First-principles data

Formula	Symmetry	Case	Functional	Remark	Mean atomic volume [Å³/atom]	lab value
ScY4LaO9	Cm, monoclinic	-	DFT (PBEsol)	-	13.5	-
AgCu2	I4/mmm, tetragonal	-	EAM (force field)	doubtful: it relaxed to a cell whose proportions differ from the given one's by over 8%	13.7	-
Zr2HfCo6Si6	C2/m, monoclinic	-	DFT (PBEsol)	-	13.2	-
CrZr6As2	P-62m, hexagonal	-	DFT (PBEsol)	-	19.0	-
AlZn3La	I4mm, tetragonal	uniaxial strain ∥ [110]: -1.6%	r2SCAN meta-GGA	-	19.6	-
TiWCo5IrAl4	Pmmm	-	DFT (PBEsol)	-	12.5	-
Ba2CoOsO6	Fm-3m	-	BEEF-vdW	not the ground state	13.5	-
C8H5FN2O6	P-1, triclinic	-	rVV10	-	10.4	-
SnPb4Se3Te2	R3m, rhombohedral	(11-20)-plane biaxial strain: -0.75%	PET-OMat-S (machine-learned potential)	-	31.4	-
W7Nb	P4/mmm, tetragonal	P = 16 GPa	HISS+SOC	-	15.3	-
Sr5N2Se2	C2/m, monoclinic	-	DFT (PBEsol)	-	25.7	-
AlCuF4	P-43m, cubic	-	SevenNet-l3i5 (machine-learned potential)	-	14.3	-
NbMnGa	P63/mmc	-	r2SCAN meta-GGA	doubtful	15.4	-
Pd2CoTi3Ge3	Amm2, orthorhombic	-	DFT (PBEsol)	-	14.6	-
Ga4CdSb4S	R3m, rhombohedral	uniaxial strain ∥ [11-20]: +1.6%	DFT (PBEsol)	-	28.1	-
YAlCO	R-3m	-1.6% uniaxial strain along [11-20]	r2SCAN meta-GGA	-	13.2	-
In4O3	I4/mmm, tetragonal	-	WC	-	16.5	-
YGa3	Pm-3m	-	PET-OMAD-S (machine-learned potential)	-	18.6	-
TiOCl	Pmmn, orthorhombic	uniaxial strain ∥ [010]: -2.25%	rev-vdW-DF2	-	16.0	unstrained TiOCl (Pmmn): volume = 17.14 Å³/atom (diffraction)
AuUSb2	P4/nmm, tetragonal	-	DFT (PBEsol)	not the ground state	22.8	-
ZnAu5	P-62m, hexagonal	-	DFT (PBEsol)	-	16.8	-
MnCo2Ga3	P4/mmm	-	WC	-	12.1	-
Hg4P6N12O	I-43m	-	r2SCAN meta-GGA	-	13.0	-
SnAlCa6O2	Fm-3m, cubic	(001)-plane biaxial strain: +3%	PET-MAD-S 1.6 (machine-learned potential)	-	23.5	-
Bi3ScSb2Te9	P3m1, trigonal	uniaxial strain ∥ [11-20]: +1%	r2SCAN+D3(BJ)	-	33.5	-
LuSe5	Cmcm, orthorhombic	(010)-plane biaxial strain: +1.5%	rev-vdW-DF2	-	27.1	-
Sc4Ge2N	I4/mmm	-	r2SCAN meta-GGA	-	18.4	-
Ga2Al2ScN5	I-4m2, tetragonal	ordered, space group Imm2, 0% unlike pairs	HSE06 hybrid DFT	-	11.5	-
TaFeAs	P-62m	-	HSE06 hybrid DFT	doubtful: it relaxed to a cell whose proportions differ from the given one's by over 8%	14.5	-
Rh2SrBaO6	P3m1, trigonal	-	DFT (PBEsol)	-	13.9	-
Y2Ni8SiGe	Immm	+2% biaxial strain in the (001) plane	PET-MAD-S 1.6 (machine-learned potential)	-	13.8	-
FeSi2	Cmce, orthorhombic	(100)-plane biaxial strain: -3%	HSE06 hybrid DFT	-	11.5	unstrained FeSi2 (Cmce): volume = 12.54 Å³/atom (diffraction)